GGA-PBEsol predicts that Pb2TiNbO6 [P4/mmm] (remark: without LO-TO splitting) has a highest-frequency Γ mode without LO–TO splitting of 636 cm⁻¹.
GGA-PBEsol predicts that calcium nitride bromide (Ca2NBr) [R-3m, #166] (remark: without LO-TO splitting) has a highest-frequency Γ mode without LO–TO splitting of 412 cm⁻¹.
When unstrained TiO2 (rutile, P42/mnm) is measured, the highest zone-centre phonon is 826 cm⁻¹ (Raman). GGA-PBEsol predicts that rutile (titanium(IV) oxide) (-0.5% (001) biaxial strain) (remark: without LO-TO splitting) has a highest-frequency Γ mode without LO–TO splitting of 805 cm⁻¹.
GGA-PBE predicts that AuNaSe [P4/nmm, #129] (remark: without LO-TO splitting) has a highest-frequency Γ mode without LO–TO splitting of 157 cm⁻¹.
GGA-PBEsol gives ordered Cs0.5Na1.5S [C2/m, #12] (remark: without LO-TO splitting) a highest-frequency Γ mode without LO–TO splitting of 261 cm⁻¹.
MACE-MPA-0 (machine-learned potential) predicts that ordered Ba0.5Ca0.5VO3 [P-6m2, #187] (remark: without LO-TO splitting) has a highest-frequency Γ mode without LO–TO splitting of 671 cm⁻¹.
RPBE gives a sheet of SnO (remark: without LO-TO splitting) a highest-frequency Γ mode without LO–TO splitting of 493 cm⁻¹.
PET-OMat-S (machine-learned potential) gives Mn2CdBaO6 [P-6m2, #187] (remark: without LO-TO splitting) a highest-frequency Γ mode without LO–TO splitting of 646 cm⁻¹.
r²SCAN predicts that ZnCu [Pm-3m, #221] (cell parameters taken from AuZn) (remark: without LO-TO splitting) has a highest-frequency Γ mode without LO–TO splitting of 110 cm⁻¹.
PET-MAD-S 1.6+D3(BJ) (machine-learned potential) predicts that indium(II) telluride (InTe) [P63/mmc, #194] (-3.6% (0001) biaxial strain) (remark: without LO-TO splitting) has a highest-frequency Γ mode without LO–TO splitting of 220 cm⁻¹.
In experiments on NiS (R3m), the highest zone-centre phonon is 370 cm⁻¹ (Raman). GGA-PBE predicts that NiAs-type nickel sulphide (remark: without LO-TO splitting) has a highest-frequency Γ mode without LO–TO splitting of 273 cm⁻¹.
PET-MAD-S 1.6 (machine-learned potential) predicts that ZrTi2N3 [P2/m, #10] (remark: without LO-TO splitting) has a highest-frequency Γ mode without LO–TO splitting of 585 cm⁻¹.
PET-MAD-S 1.6+D3(BJ) (machine-learned potential) gives a two-dimensional (2D) nanosheet of WSTe (remark: without LO-TO splitting) a highest-frequency Γ mode without LO–TO splitting of 381 cm⁻¹.
GGA-PBEsol predicts that In4YN5 [C2/m, #12] (remark: without LO-TO splitting) has a highest-frequency Γ mode without LO–TO splitting of 560 cm⁻¹.
In experiments on CdS (F-43m), the highest zone-centre phonon is 246 cm⁻¹ (film, 4.1 nm, 100 K, in situ resonant Raman). GGA-PBEsol gives wurtzite cadmium monosulfide (+2% (0001) biaxial strain) (remark: without LO-TO splitting) a highest-frequency Γ mode without LO–TO splitting of 288 cm⁻¹.
When ZnS (F-43m) is measured, the highest zone-centre phonon is 277.5 cm⁻¹ (16 K, Raman scattering). CHGNet 0.3.0 (machine-learned potential) predicts that rock-salt zinc monosulfide [Fm-3m, #225] (remark: without LO-TO splitting) has a highest-frequency Γ mode without LO–TO splitting of 41 cm⁻¹.
GGA-PBE gives ReW [Pm-3m, #221] (remark: without LO-TO splitting) a highest-frequency Γ mode without LO–TO splitting of 90 cm⁻¹.
When unstrained HgSe (F-43m) is measured, the highest zone-centre phonon is 133 cm⁻¹ (90 K, Raman scattering). Stillinger-Weber (force field) predicts that zinc-blende mercury(II) selenide [F-43m, #216] (-0.75% (001) biaxial strain) (remark: without LO-TO splitting) has a highest-frequency Γ mode without LO–TO splitting of 218 cm⁻¹.
PBE+D3(BJ) gives SiPI [Ima2, #46] (remark: without LO-TO splitting) a highest-frequency Γ mode without LO–TO splitting of 569 cm⁻¹.
r²SCAN predicts that a two-dimensional (2D) nanosheet of HfSeO (strained +1% along both in-plane axes) (remark: without LO-TO splitting) has a highest-frequency Γ mode without LO–TO splitting of 455 cm⁻¹.
MACE-MPA-0 (machine-learned potential) predicts that BaAl2HfO6 [R32] (remark: without LO-TO splitting) has a highest-frequency Γ mode without LO–TO splitting of 739 cm⁻¹.
SevenNet-0 (machine-learned potential) predicts that AlCuV2 [P3m1, #156] (remark: without LO-TO splitting) has a highest-frequency Γ mode without LO–TO splitting of 301 cm⁻¹.
GGA-PBE gives NaK2Cl3 [P-3m1, #164] (+2.4% (0001) biaxial strain) (remark: without LO-TO splitting) a highest-frequency Γ mode without LO–TO splitting of 188 cm⁻¹.
SevenNet-l3i5 (machine-learned potential) predicts that ScYLa2O6 [Pm, #6] (remark: without LO-TO splitting) has a highest-frequency Γ mode without LO–TO splitting of 575 cm⁻¹.
GGA-PBEsol gives Na6PBi [P-6m2, #187] (+0.75% (0001) biaxial strain) (remark: without LO-TO splitting) a highest-frequency Γ mode without LO–TO splitting of 215 cm⁻¹.
MACE-MPA-0+D3(BJ) (machine-learned potential) predicts that Y4S5O [Cm, #8] (remark: without LO-TO splitting) has a highest-frequency Γ mode without LO–TO splitting of 502 cm⁻¹.
Measurements on S (orthorhombic (rhombic), Fddd) find a highest zone-centre phonon of 477 cm⁻¹ (100 K, Raman-active Ag internal mode, Raman scattering). r²SCAN predicts that S [P3221] (remark: without LO-TO splitting) has a highest-frequency Γ mode without LO–TO splitting of 490 cm⁻¹.
SevenNet-l3i5 (machine-learned potential) gives Ba2CsPBr2 [P-6m2, #187] (remark: without LO-TO splitting) a highest-frequency Γ mode without LO–TO splitting of 201 cm⁻¹.
GGA-PBE predicts that Ru2W [P-3m1, #164] (cell parameters taken from WMo2) (remark: without LO-TO splitting) has a highest-frequency Γ mode without LO–TO splitting of 194 cm⁻¹.
Stillinger-Weber (force field) gives ordered Hg0.5Zn0.5S0.5Te0.5 [P3m1, #156] (under 6 GPa pressure) (remark: without LO-TO splitting) a highest-frequency Γ mode without LO–TO splitting of 443 cm⁻¹.
GGA-PBEsol gives ordered ZnTe0.75S0.25 [P-43m, #215] (remark: without LO-TO splitting) a highest-frequency Γ mode without LO–TO splitting of 261 cm⁻¹.
MACE-MPA-0 (machine-learned potential) predicts that InBa2SbTe5 [Cmc21, #36] (remark: without LO-TO splitting) has a highest-frequency Γ mode without LO–TO splitting of 167 cm⁻¹.